Computed values

With HSE06, we obtain for monoclinic As2 Ga5 Sb3 (space group Cm) a computed widest gap near the Fermi level of 0.752 eV and a computed gap between filled and empty levels of 0.752 eV. With HISS, we obtain for the Cd_In defect in orthorhombic In2 Mn1 O8 Te1 (space group Cmmm) (1 in 4) a computed widest gap near the Fermi level of 1.832 eV, a computed gap between filled and empty levels of 0.000 eV, a net spin moment of the cell of 5 μB and a largest spin moment on one atom of 2.832 μB. With DD-r²SCANH, we obtain for monoclinic I2 Mn1 O6 (space group P2₁) (remark: not the ground state) a computed widest gap near the Fermi level of 3.875 eV, a computed gap between filled and empty levels of 3.875 eV and a largest spin moment on one atom of 4.588 μB. In the lab, it shows an ordered moment of 4.47 μB (for Mn, 1.6 K, neutron powder diffraction). With HSE06, we obtain for Se substituting for S (next to 4 Bi) in CsCuBi2S4 (space group P21/m) (1 in 16) (remark: doubtful: the cells may differ in a second way, such as a distortion that only some of them made, so their differences needn't come from the stated change) a computed widest gap near the Fermi level of 1.177 eV and a computed gap between filled and empty levels of 1.177 eV. With SCAN0, we obtain for Ru substituting for Ir in NaBaIrH6 (space group F-43m) (1 in 4) (remark: doubtful: the run may have ended in a false, metastable or unconverged electronic or spin state) a computed widest gap near the Fermi level of 3.725 eV and a computed gap between filled and empty levels of 3.725 eV. Calculations on trigonal Ga1 In1 Te2 (space group P3m1) with HSE06+D3 yield a computed widest gap near the Fermi level of 0.954 eV and a computed gap between filled and empty levels of 0.954 eV. Calculations on Se substituting for S (site 4 of 7) in CdZn6S7 (space group R3m) (1 in 21) with HSE06 yield a computed widest gap near the Fermi level of 2.766 eV and a computed gap between filled and empty levels of 2.766 eV. With DD-RSH-CAM, we obtain for the N_O defect (4-fold site) in monoclinic Li1 O2 (space group P2₁/c) (1 in 32) a computed widest gap near the Fermi level of 2.854 eV, a computed gap between filled and empty levels of 2.854 eV, a net spin moment of the cell of 1 μB and a largest spin moment on one atom of 0.432 μB. With HISS, we obtain for a neutral Pd vacancy in MgPdCuO4 (space group Imma) (28-atom cell) a computed widest gap near the Fermi level of 2.157 eV, a computed gap between filled and empty levels of 2.157 eV, a net spin moment of the cell of 8 μB and a largest spin moment on one atom of 1.102 μB. With M06-SX, we obtain for the Va_Se⁰ defect (site 5 of 6) in triclinic Ga2 Ra1 Se6 Si1 (space group P1) (30-atom cell) a computed widest gap near the Fermi level of 3.244 eV and a computed gap between filled and empty levels of 3.244 eV. Calculations on the Au_Sn defect in cassiterite (SnO₂) (25% Au) with HSE06 (remark: doubtful) yield a computed widest gap near the Fermi level of 0.571 eV. Experiment gives undoped SnO2 (rutile, P42/mnm) a band gap of 3.6 eV (direct, low temperature). With LC-ωPBE, we obtain for the Ir_Ru defect in rhombohedral F6 Ru1 Tl1 (space group R3̄) (1 in 4) (remark: doubtful: the run may have ended in a false, metastable or unconverged electronic or spin state) a computed widest gap near the Fermi level of 2.958 eV and a computed gap between filled and empty levels of 0.000 eV. Calculations on rhombohedral Ca1 S1 Se1 Sr1 (space group R3m) with DD-r²SCANH yield a computed widest gap near the Fermi level of 3.871 eV and a computed gap between filled and empty levels of 3.871 eV. With B1WC, we obtain for the Sb_Te defect (next to 2 Cd and 2 Mg) in tetragonal Cd1 Mg3 Te4 (space group P4̄m2) (1 in 16) (remark: doubtful) a computed widest gap near the Fermi level of 1.372 eV, a net spin moment of the cell of 1 μB and a largest spin moment on one atom of 0.357 μB. Measurements on Cd1 Mg3 Te4 (alloy, F-43m) find a band gap of 2.8 eV (film). Calculations on the O_F defect (site 2 of 2) in monoclinic F6 Li1 V1 (space group C2/m) (2.78% O) with HSE06 (remark: doubtful) yield a computed widest gap near the Fermi level of 3.237 eV. With HSE06, we obtain for a vanadium-for-niobium substitution in monoclinic wolframite ScNbO₄ (12.5% V) a computed widest gap near the Fermi level of 4.306 eV and a computed gap between filled and empty levels of 4.306 eV. In experiments on undoped ScNbO4 (monoclinic wolframite-type, P2/c), the band gap is 4.8 eV (powder, UV-vis diffuse reflectance). With HSE06, we obtain for Zn4SSe3 (space group P-43m) a computed widest gap near the Fermi level of 2.503 eV and a computed gap between filled and empty levels of 2.503 eV. Calculations on N substituting for O (2-fold site) in α-UO3 (space group P-3m1) (1 in 27) with PBEsol yield a computed widest gap near the Fermi level of 1.204 eV and a computed gap between filled and empty levels of 0.000 eV. Experiment gives UO3 (P-3m1) a band gap of 2.26 eV (film, UV-vis spectroscopy). With GW (G0W0@r²SCAN), we obtain for the P_Ga⁰ defect (site 2 of 6) in trigonal As2 Ga3 P1 (space group P3m1) (36-atom cell) a computed widest gap near the Fermi level of 0.655 eV and a computed gap between filled and empty levels of 0.655 eV. With PBEsol, we obtain for the Cu_Zn defect (site 3 of 3) in triclinic Ag2 Cd1 Ga2 S8 Zn3 (space group P1) (1 in 6) (remark: doubtful: the moment doesn't fit the electron count, so bands are partly filled on this k-mesh) a computed widest gap near the Fermi level of 1.185 eV and a computed gap between filled and empty levels of 0.000 eV. Calculations on a neutral Ga-on-In antisite in In2Ga2AlN5 (space group I-4m2) (50-atom cell) with GW (G0W0@PBE) yield a computed widest gap near the Fermi level of 1.370 eV and a computed gap between filled and empty levels of 1.370 eV. With DD-RSH-CAM, we obtain for triclinic Al2 Cd1 S3 Se1 (space group P1) a computed widest gap near the Fermi level of 4.197 eV and a computed gap between filled and empty levels of 4.197 eV. Calculations on tetragonal Al1 Hf1 Nb1 O6 (space group P4₂nm) with r²SCAN yield a computed widest gap near the Fermi level of 2.891 eV and a computed gap between filled and empty levels of 2.891 eV. Calculations on the Zn_S defect (3-fold site) in monoclinic As1 S2 Sb2 (space group C2/m) (12.5% Zn) with r²SCAN+rVV10 yield a computed widest gap near the Fermi level of 0.443 eV and a computed gap between filled and empty levels of 0.443 eV.